{"compound": "KSrBr3", "space_group": "P4/mbm", "method": "GGA-PBE", "heat of formation [eV per atom]": -2.04}
{"compound": "AuIn2", "space_group": "Fm-3m", "lab value": "volume 22.91 Å³/atom (diffraction)", "method": "LDA", "volume [Å3/atom]": 22.5}